Calculated properties

Q: What does GLLB-SC give for Pb4Zr2Sb2O13 in Imm2 (at 6 GPa)?
A: The effective mass of electrons is 0.38 m₀.

Task: estimate the GW (G₀W₀@PBE) result for B4 zinc oxide.
Answer: computed minimum vertical band gap 2.041 eV
In experiments on it, the band gap is 3.4 eV.

Q: What does DFT-PBEsol give for barium indium phosphide (BaInP) in I41md, No. 109 (pressurized to 4.5 GPa)?
A: The ΔV/V0 is -9.002 %.

Task: estimate the MACE-MPA-0 (machine-learned potential) result for ordered AlAs0.5Sb0.5 in Cm, No. 8 (Cm configuration, 61% heteroatomic pairs).
Answer: ΔE relative to the Cm ordered structure (44% unlike pairs) -5.555 meV per atom